DFT results

TaCu5 (P-62m) by PBEsol -> atomic volume 12.5 Å³/atom
Mn5Pb2Al (I4/mmm) by LDA -> total magnetic moment per atom 1.50 Bohr magnetons per atom
CuZnS2O8 (C2/m), (001) in-plane biaxial strain of +1.5% by PBEsol -> DOS within ~0.4 eV of E_F 0.192 states/eV per atom, spin polarisation near the Fermi level -68.34 %, maximum local spin moment 0.637 μ_B, E_strain 2.485 meV atom⁻¹, average of the two in-plane principal stresses (tension taken as positive) 2.361 GPa
ordered CuSn0.5Si0.5P2 (C2) by PBEsol -> atomic volume 19.1 Å³/atom
CP2OSe2 (P212121) by rev-vdW-DF2 -> atomic volume 22.2 Å³/atom
C (C2/m), +0.5% uniaxial strain along [100] by vdW-DF2 -> m_h* (harmonic average over directions) 0.567 m0, E_strain 0.458 meV atom⁻¹, uniaxial stress σ (positive in tension) 4.956 GPa [observed: C (diamond, Fd-3m): hole mass = 1.1 m_e (single crystal, 1e+16 carriers per cm³, 300 K, type IIb, p-type, optical)]
alpha-cadmium diphosphide by TASK -> theoretical smallest valence-to-conduction band gap at the same k-point 2.430 eV [observed: CdP2 (P43212): band gap = 2.02 eV (single crystal, 293 K)]
Rb2TeO2F4 (I4/m), under uniaxial strain of -0.75% in the [100] direction by evGW@r2SCAN -> theoretical band-gap energy 8.53 eV
ordered WTe1.75S0.25 (Pm), (001) in-plane biaxial strain of +1.5% by r2SCAN+rVV10 -> DOS within ~0.4 eV of E_F 0.256 states/eV per atom
Ba4SbTe2F (I4/mmm) by PET-MAD-S 1.6+D3(BJ) (machine-learned potential) -> C44 14.60 GPa, Poisson's ratio ν_H in the Hill approximation 0.216, polycrystalline longitudinal sound velocity 3.345 km s⁻¹, v_t (polycrystal) 2.014 km s⁻¹, Θ_D (elastic) 193.6 K
PbSi5Ge6 (P3m1) by PET-OMat-S (machine-learned potential) -> C44 31.93 GPa, Poisson's ratio ν_H in the Hill approximation 0.254, polycrystalline longitudinal sound velocity 4.897 km s⁻¹, v_t (polycrystal) 2.812 km s⁻¹, Θ_D (elastic) 324.7 K
NbRh2 (Fd-3m) by r²SCAN -> ρ_calc 10.71 g/cc, average nearest-neighbor distance 2.685 Å, cell length a 7.182 Å, average distance from the Rh site to its 6 nearest neighbors 2.539 Å
V2NiAl2B2 (Cmmm), (001) in-plane biaxial strain of -1% by MACE-MPA-0 (machine-learned potential) -> atomic volume 10.7 Å³/atom
AuNbS3 (P21/m) by MS0 -> median energy of optical transitions 3.158 eV
CaScAl6 (P4/mmm), (001) in-plane biaxial strain of -1.5% by r²SCAN -> (001) out-of-plane strain 0.589 %
Eu4MgIn3 (R-3m), on the lattice of Ca4MgIn3 by PBEsol -> total magnetic moment per atom 3.52 Bohr magnetons per atom